First-principles data

Calculations on NiS6F2 (space group No. 12) with HLE16 (remark: doubtful) yield a harmonic average of the effective mass of holes over crystal directions of 2.269 m_0.

With r²SCAN-L, we obtain for Ir4LaSr (space group No. 216) a density of states within about 0.2 eV of the Fermi energy of 0.981 states/eV per atom.

With GGA-PBEsol, we obtain for ordered ZrMo0.5W0.5Ge2Si2 (space group No. 21) a θ_D from elastic constants of 470.4 K.

Calculations on CuPdYMg (space group No. 216) with SevenNet-l3i5 (machine-learned potential) yield a longitudinal sound speed in the polycrystalline material of 3.977 km/s, a transverse wave speed c_T in a polycrystalline solid of 1.605 km/s and a θ_D from elastic constants of 203.3 K.

Calculations on Ta3Hf2N4 (space group No. 164) with GGA-PBEsol (remark: without LO-TO splitting) yield a highest optical phonon frequency at Γ of 566 cm⁻¹.

With HSE, we obtain for ordered AlP0.5Sb0.5 (space group No. 160) (under uniaxial strain of +2.25% in the [0001] direction) a mean lateral strain ε_lat of -0.460 %.

Calculations on Li2CN2 (space group No. 139) with AM05 yield a formation energy from the elements of -0.7 eV atom⁻¹.

With r²SCAN+SOC, we obtain for Y2ZrScSn4 (space group Cm) a density of states within about 0.4 eV of the Fermi energy of 0.465 states/eV per atom and a formation energy referenced to the Amm2 phases of YScSn2 and YZrSn2 of -3.154 meV atom⁻¹.

With r²SCAN, we obtain for SnHgLi2SeTe3 (space group No. 8) (under uniaxial strain of +1.6% in the [010] direction) a lowest zone-center optical phonon frequency (negative if imaginary) of 32.16 cm⁻¹.

Calculations on Fe2MnCrZr2 (space group No. 12) with SevenNet-0 (machine-learned potential) yield a G_VRH of 32.30 GPa, an E_VRH of 89.66 GPa, a highest Γ-point phonon frequency of the simulation cell of 274.4 cm⁻¹, a formation energy referenced to the R-3m phases of Zr2CrMn3 and Zr2CrFe3 of 6.433 meV atom⁻¹, a polycrystalline Poisson's ratio ν (Hill average) of 0.388 and a longitudinal sound speed in the polycrystalline material of 4.819 km/s.

Calculations on GaB2 (space group No. 191) with r²SCAN yield a theoretical VBM–CBM gap of 0.0 eV.

Experiment gives unstrained Mn2As (P4/nmm) a = 3.769, c = 6.278 Å. Calculations on Mn2As (space group No. 129) (under uniaxial strain of +2% in the [100] direction) with r²SCAN yield a unit cell dimension c of 6.503 Å, a crystal density of 6.484 g/cm³, a nearest-neighbor distance averaged over all atoms of 2.575 Å, a smallest first-neighbour distance of manganese of 2.564 Å and a longest Mn bond length in the first coordination shell of 3.477 Å.

Experiment gives BeO (wurtzite, P63mc) a band gap of 10.63 eV (77 K, direct). Calculations on zinc-blende BeO with r²SCAN0 yield a theoretical VBM–CBM gap of 10.0 eV.

With BEEF-vdW, we obtain for Ti4S5Se3 (space group Pm) a formation energy from the elements of -1.3 eV atom⁻¹.

With TPSS, we obtain for PbHgS2 (space group No. 115) (remark: doubtful: the cell and its end members may not have kept one structure) a formation energy referenced to the F-43m phases of HgS and PbS of 28.10 meV atom⁻¹.

Calculations on LaSn2 (space group I41/amd) with LDA yield a density of states within about 0.2 eV of the Fermi energy of 0.397 states/eV per atom.